ScGa2AlN4 in P-42m, -1.6% biaxial strain in the (100) plane
functional: r2SCAN meta-GGA
lattice constant c: 4.452 Å
density: 4.723 g/cm³
mean distance to the nearest neighbour: 1.934 Å
shortest distance from Al to its first shell of neighbours: 1.897 Å
longest distance from Al to its first shell of neighbours: 1.897 Å
strain normal to the (100) plane: 1.850 %

AlBN2 in P-4m2, -4.5% uniaxial strain along [100]
functional: r2SCAN meta-GGA
lattice constant c: 8.313 Å
density: 3.522 g/cm³
mean distance to the nearest neighbour: 1.683 Å
shortest distance from B to its first shell of neighbours: 1.597 Å
longest distance from B to its first shell of neighbours: 1.652 Å
mean transverse strain: 0.637 %

ZnSnF6 (zinc hexafluorostannate) in R-3
functional: r2SCAN meta-GGA
lattice constant c: 13.94 Å
density: 4.659 g/cm³
mean distance to the nearest neighbour: 1.980 Å
expt.: a = 5.216, c = 13.801 Å (powder)

Cs2YbCl4 in I4/mmm
functional: DFT (PBEsol)
lattice constant c: 17.00 Å
density: 4.089 g/cm³
mean distance to the nearest neighbour: 2.862 Å

KAlSiO4 in I-4, +3.6% biaxial strain in the (110) plane
functional: r2SCAN meta-GGA
lattice constant c: 7.867 Å
density: 2.334 g/cm³
mean distance to the nearest neighbour: 1.816 Å
shortest distance from O to its first shell of neighbours: 1.623 Å
longest distance from O to its first shell of neighbours: 1.754 Å
strain normal to the (110) plane: -2.537 %
expt.: unstrained KAlSiO4 (kalsilite, P63): density 2.61 g/cm³

PbS2 (lead(IV) sulfide) in I4/mcm, +2.4% uniaxial strain along [100]
functional: HSE06 hybrid DFT
lattice constant c: 7.551 Å
density: 6.295 g/cm³
mean distance to the nearest neighbour: 2.403 Å
shortest distance from S to its first shell of neighbours: 2.073 Å
longest distance from S to its first shell of neighbours: 2.073 Å
mean transverse strain: -0.892 %

Mg2CuAlSe4 in I-42m, -1.5% biaxial strain in the (100) plane
functional: HSE06 hybrid DFT
lattice constant c: 11.32 Å
density: 3.957 g/cm³
mean distance to the nearest neighbour: 2.446 Å
shortest distance from Se to its first shell of neighbours: 2.396 Å
longest distance from Se to its first shell of neighbours: 2.553 Å
strain normal to the (100) plane: 1.914 %

KAgAsCl6 in C2
functional: r2SCAN meta-GGA
remark: doubtful: two programs disagree under PBEsol
lattice constant c: 6.596 Å

Ta2AlC MAX phase, +2.4% biaxial strain in the (10-10) plane
functional: r2SCAN meta-GGA
lattice constant c: 14.26 Å
density: 11.32 g/cm³
mean distance to the nearest neighbour: 2.355 Å
shortest distance from Ta to its first shell of neighbours: 2.173 Å
longest distance from Ta to its first shell of neighbours: 2.200 Å
strain normal to the (10-10) plane: -1.652 %
expt.: unstrained Ta2AlC (P63/mmc): a = 3.079, c = 13.854 Å (polycrystal, experiment), density 11.46 g/cm³

InGaPAs in P3m1, -1.6% biaxial strain in the (10-10) plane
functional: r2SCAN meta-GGA
lattice constant c: 19.90 Å
density: 5.078 g/cm³
mean distance to the nearest neighbour: 2.447 Å
shortest distance from P to its first shell of neighbours: 2.347 Å
longest distance from P to its first shell of neighbours: 2.538 Å
strain normal to the (10-10) plane: 1.072 %

GaBNAs in P-6m2
functional: HSE06+D3
remark: doubtful: two programs disagree under rev-vdW-DF2
lattice constant c: 7.227 Å

VF5 (vanadium pentafluoride) in Cc, at 2 GPa
functional: r2SCAN+D3(BJ)
lattice constant c: 7.452 Å
density: 3.244 g/cm³
mean distance to the nearest neighbour: 1.719 Å
longest distance from F to its first shell of neighbours: 1.732 Å